Crystal  Symmetry  System  Theory  Remark  Calculated bandgap energy [eV]  measured
Ag2FeSe2O6  R-3m  -  hybrid DFT (HSE06)  not the ground state; doubtful  1.5  -
orthorhombic tridymite (silicon(IV) oxide)  #20  [001], [100] shear strain component = +5.4%  DFT (r2SCAN)  -  6.3  unstrained SiO2 (amorphous, fused silica): band gap = 9.0 eV (298 K)
C14H18Br2N2Pd  #2  -  optB88-vdW  -  2.1  -
niobium selenide (Nb5Se4)  #87  +1% (110) biaxial strain  DFT (r2SCAN)  -  0.0  unstrained Nb5Se4 (I4/m): band gap = 0 eV (a metal, no gap)
Zr2MnIr2CuAl2  #115  P-4m2 ordered phase, 33% dissimilar pairs  DFT (PBEsol)  -  0.0  -
strontium manganese bromide (Sr2MnBr6)  #148  -  Hartree-Fock  -  11.8  -
Lu3Si5N9O  #57  -  B3PW91  -  4.4  -
Al2GeS  #122  at 4 GPa  hybrid DFT (HSE06)  -  1.7  -
alpha-PbO2-type SnO2  Pbcn  -  HSE12s  -  3.5  SnO2 (Pbcn): band gap = 3.74 eV (film, optical transmission)
calcium titanium selenide (CaTiSe3)  #221  -  hybrid DFT (HSE06)  -  0.0  -
graphite (carbon)  #194  uniaxial strain ε = +0.75% along [1-100]  HISS  -  0.0  unstrained C (graphite, P63/mmc): band gap = 0.0 eV (0 K)
HgGa4As4S  R3m  -  DFT (PBEsol)  -  0.2  -
Cu2SnS2Te  Imm2  -  r2SCAN0  -  1.6  -
silver orthothiophosphate  #31  [001], [010] shear strain component = +4.5%  SCAN+rVV10  -  1.4  unstrained Ag3PS4 (Pmn21): band gap = 2.43 eV (powder, diffuse reflectance)
butter of antimony  #40  -  DFT (LDA)  -  2.8  -
SrCaFeN2  C2/m  -  PBEsol0  -  2.9  -